| Compound | Symmetry | System | experiment | Method | Remark | net spin moment [μ_B/atom] |
|---|---|---|---|---|---|---|
| NiSnO3 | R3c | - | - | HSE06 | not the ground state | 0.40 |
| Sr2CoZnO2Se2 | No. 156 | -1.5% uniaxial strain along [11-20], other dimensions held | - | BLYP | not the ground state | 0.38 |
| Y2Co2Te | No. 187 | - | - | HSEsol | - | 0.54 |
| TaCo2Ga | No. 225 | -3.6% biaxial strain in the (001) plane, other dimensions held | - | PBEsol+SOC | - | 0.40 |
| CoNi5 | No. 65 | on the lattice of CoCu5 | - | vdW-DF2 | - | 0.82 |
| Fe2CoGe | C2/m | - | Fe2CoGe (F-43m): saturation moment per atom = 1.25 μB (polycrystal, 5 K, SQUID magnetometry at 5 T) | r2SCAN | - | 1.82 |
| TaCo3Zn2 | P4/mmm | - | - | optB88-vdW | - | 0.01 |
| Fr2MoOBr5 | No. 107 | - | - | TPSS | - | 0.11 |
| CoNi2Ge3 | No. 123 | - | - | LDA | - | 0.05 |
| NaAlVO4 | No. 82 | - | - | r2SCAN | - | 0.14 |
| CrSe | No. 194 | - | - | OFR2 | not the ground state | 1.96 |
| Mn2CoZn | No. 99 | at 10 GPa | - | LAK | - | 1.90 |